Computed values

| crystal | space group | theory | result | experiment |
|---|---|---|---|---|
| Al4BaSe7 | Pc | r2SCAN0 | ΔEf -1.40 eV atom⁻¹ | - |
| PbF2 | Fm-3m | B3LYP | mean atomic volume 18.0 A^3/atom | volume 18.02 Å³/atom (diffraction) |
| skutterudite iridium triarsenide | - | revTPSS | G_iso 88.5 GPa; effective isotropic Young modulus Y 219 GPa; ν (polycrystalline) 0.238; c11 269 GPa; c12 74.8 GPa; c13 74.8 GPa | - |
| cubic silicon hexaboride | - | r2SCAN+rVV10 | cohesion energy 5.58 eV atom⁻¹ | - |